Q: What does r2SCAN+rVV10 give for Rb4RhAsCl12 (space group P4/mmm, No. 123)?
A: The volume is 26.0 Å³ per atom.

Q: What does r2SCAN+rVV10 give for orthorhombic ReF6?
A: The volume is 13.3 Å³ per atom.

Task: estimate the r2SCAN+rVV10 result for C8H9BrN2O4 (space group P-1, No. 2).
Answer: volume 10.0 Å³ per atom
In the lab, it shows a volume of 10.47 Å³/atom (100 K, diffraction).

Task: estimate the r²SCAN result for CaBi2O4 (space group Fdd2, No. 43).
Answer: volume 16.5 Å³ per atom

Q: What does r²SCAN give for La3Rh3Ga8 (space group C2/m, No. 12)?
A: The volume is 19.2 Å³ per atom.

Task: estimate the r2SCAN+rVV10 result for Ra2AsBr (space group R-3m, No. 166).
Answer: volume 41.6 Å³ per atom

Q: What does r2SCAN+U give for Cu3RuF8 (space group P2_1, No. 4)?
A: The volume is 12.4 Å³ per atom.

Q: What does r2SCAN+rVV10 give for AgTe2Cl (space group P21/c)?
A: The volume is 29.2 Å³ per atom.